PBE gives orthorhombic RuNbO₄ in Cmmm (+1.6% (100) biaxial strain) a V/N of 11.7 Å^3/atom.
MACE-MPA-0 (machine-learned potential) gives orthorhombic BaSi₆N₈ in Imm2 (-1% (100) biaxial strain) a ΔE vs. the undeformed cell of 2.519 meV per atom and a ⟨σ_∥⟩ (tension positive) of -3.309 GPa.
PBEsol predicts that orthorhombic Al₄TeSeS₂ in Fmm2 has a formation energy per atom of -0.43 eV atom⁻¹.
In experiments on AlAsO4 (P3121), the density is 3.25 g/cm³ (trigonal, 298 K) and a = 5.028, c = 11.228 Å (low-quartz type, single crystal, 300 K, single-crystal X-ray diffraction). PBE predicts that trigonal AlAsO₄ (aluminium arsenate) in P3₁21 has a mass per unit volume of 3.149 g cm⁻³, a mean nearest-neighbor separation of 1.715 Å, a length of lattice vector a of 5.141 Å, a unit-cell parameter c of 11.47 Å and a mean As-site bond distance (CN = 4) of 1.706 Å.